Calculated properties

MACE-MPA-0 (machine-learned potential) run on zinc-blende GaP (space group No. 216) finished: heat of formation = -0.43 eV atom⁻¹ [experimental value: formation enthalpy = -24.4 kcal/mol (sphalerite, 298 K, dissociation pressure)]
PBE+D4 run on SrI2 (space group Pnma) finished: volume = 42.0 Å^3/atom [experimental value: volume = 42.38 Å³/atom (diffraction)]
DFT-PBEsol run on HgSe (space group R3m), P substituting for Se, under -1.2% of biaxial strain in the (111) plane, 1 in 16 finished: energy of substitution = 0.97 eV
SevenNet-0 (machine-learned potential) run on wurtzite Si0.5Ge0.5(11-20) surface, 5.9 Å film, hydrogen-capped finished: surface energy γ relative to the bulk crystal and gas-phase H2 = 0.134 J/m^2
DFT-PBEsol run on tetragonal TeSe (space group No. 123) finished: density = 6.394 g cm⁻³, avg. NN distance rNN = 2.869 Å, mean interatomic distance between tellurium and its 6 nearest neighbouring atoms = 2.999 Å, mean interatomic distance between selenium and its 6 nearest neighbouring atoms = 2.999 Å
DFT (r2SCAN) run on LaIrSi3 (space group I4mm), neutral Si vacancy (4-fold site), 25-atom cell, from the pure elements finished: defect formation enthalpy ΔHf = 2.15 eV
DFT-PBE run on orthorhombic ordered Si0.5Ge0.5C7 (space group No. 44) finished: calculated energy gap = 1.56 eV
PBE+D3(BJ) run on β-Li2SO4 (space group P21/c), (100) surface, 8.1 Å film finished: calculated energy gap = 5.98 eV
DFT-PBEsol run on cubic BaSnO3 (space group Pm-3m), neutral Ba vacancy, 35-atom cell, from the pure elements finished: defect formation enthalpy ΔHf = 9.07 eV
DFT-PBE run on WMo2S2Se4, sheet finished: electron affinity (EA) = 3.89 eV
DFT (LDA) run on monoclinic ordered Zr0.5Ti0.5O2(1 0 0) surface (space group No. 4), 4.8 Å film finished: electron affinity (EA) = 4.81 eV
DFT (r2SCAN) run on tetragonal KZnBi intermetallic (space group No. 129), gallium at the zinc position, 25% Ga finished: a = 4.873 Å, cell length c = 7.955 Å, average distance from the dopant site to its 4 nearest neighbors = 2.907 Å, per-atom volume change ΔV/V0 = 2.560 %